Computed values

| formula | symmetry | case | expt. | theory | remark | electron affinity [eV] |
|---|---|---|---|---|---|---|
| wurtzite SeZn | P63mc, no. 186 | (10-10) slab, 13.8 Å film | SeZn (cubic, F-43m): electron affinity = 4.09 eV | DFT (PBEsol) | - | 4.1 |
| MnS2 | P-1, no. 2 | 2D sheet, 1 layer | - | r2SCAN meta-GGA | - | 5.3 |
| Ga2Al2P3Cl3 | - | (100) film, about 10 Å thick (on the ordered crystal's own axes) | - | HSE06@PBE | - | 3.9 |
| alpha-cristobalite O2Si | - | (001) slab, 7.1 Å film | O2Si (phase not stated): electron affinity = 0.9 eV | DFT (PBE) | - | 4.6 |
| I2Pb | P42/mnm, no. 136 | (001) slab, 7.1 Å film | - | DFT-LDA | - | 4.3 |
| ilmenite-type KO3Sb | - | (11-20) slab, 10.8 Å film | - | DFT (PBEsol) | - | 4.0 |
| CaSb2Zn2 | - | (10-11)-oriented film, about 14 Å thick, with Cd for the outermost Zn | - | DFT (PBE) | - | 3.5 |
| LiNOSi | Pca21, no. 29 | (100) slab, 13.1 Å film | - | DFT (PBE) | - | 2.4 |
| PbSe | - | (110) film, about 9 Å thick, with Sn for the outermost Pb | - | LAK | - | 3.8 |
| GaTe2Tl | I4/mcm, no. 140 | (101) slab, 7.9 Å film | - | DFT (PBEsol) | - | 3.9 |
| Ge2SSe3Sn2 | Pm, no. 6 | 2D sheet, 2 layers | - | DFT-LDA | doubtful | 4.4 |
| AsGa2P | P-4m2, no. 115 | (100) slab, 9.8 Å film | - | DFT (PBEsol) | - | 4.3 |
| Bi2Te3 | R-3m, no. 166 | 2D sheet, 2 layers | Bi2Te3 (R-3m): electron affinity = 5.2 eV | PBE+D3 | - | 4.6 |
| Mg2SnZnO4 | I4mm | (110) surface, 10.9 Å film | - | DFT (PBE) | - | 2.6 |
| Ga2SSe | P3m1, no. 156 | 2D sheet, 1 layer | - | r2SCAN+D4 | doubtful | 3.8 |
| GaAl2NP2 | I-4m2 | (100) surface, 7.3 Å film | - | DFT-LDA | - | 4.4 |
| GeN2Sn | Ima2, no. 46 | (010) slab, 3.8 Å film | - | SCAN | - | 4.1 |
| α-Al2O3 | R-3c | (10-11) surface, 7.9 Å film | Al2O3 (amorphous): electron affinity = 3 eV | r2SCAN+D3(BJ) | - | 3.0 |
| AlAsInP | P3m1, no. 156 | (11-20) slab, 10.3 Å film | - | DFT-LDA | - | 4.3 |
| AlCu2GaO4 | P-3m1, no. 164 | (11-20) slab, 7.3 Å film | - | HSE06 hybrid DFT | - | 3.2 |
| beta-Ga2O3 | C2/m, no. 12 | (100) slab, 6.0 Å film | electron affinity = 4 eV (single crystal, (100) face, photoemission spectroscopy) | DFT (PBE) | - | 4.8 |
| NaO3Ta | Cmcm, no. 63 | (100) slab, 10.8 Å film | - | DFT (PBEsol) | - | 3.6 |
| rhombohedral MoSe2 | - | 2D sheet, 4 layers | - | DFT-LDA | doubtful | 4.4 |
| BaZn2As2 | - | (101) film, about 8 Å thick (on the ordered crystal's own axes) | - | PW91 | - | 3.8 |
| Ge3Si2Sn | I-4m2, no. 119 | (100) slab, 4.1 Å film, hydrogen-capped | - | r2SCAN meta-GGA | - | 3.1 |
| MoTe4W | Pmma, no. 51 | 2D sheet, 1 layer | - | vdW-DF2 | - | 4.3 |
| diamond-cubic Ge | Fd-3m | (111) surface, 6.7 Å film, hydrogen-capped | - | HSE06 hybrid DFT | - | 3.8 |
| H3Li2Rb | P-3m1, no. 164 | (11-20) slab, 10.0 Å film | - | r2SCAN meta-GGA | doubtful: the cells may differ in a second way, such as a distortion that only some of them made, so their differences needn't come from the stated change | 0.4 |
| Cd2STe2Zn | P3m1, no. 156 | (11-20) slab, 6.5 Å film | - | HSE06@PBE | - | 3.5 |
| chalcopyrite CuInS2 | - | (110) slab, 7.8 Å film | CuInS2 (chalcopyrite, I-42d): electron affinity = 4.04 eV | HSE03 | - | 4.1 |
| CoF3 | R-3c, no. 167 | (10-10) slab, 7.4 Å film | - | r2SCAN meta-GGA | not the ground state | 7.7 |
| O3PdSr2 | Immm, no. 71 | (001) slab, 6.4 Å film | - | r2SCAN meta-GGA | - | 2.4 |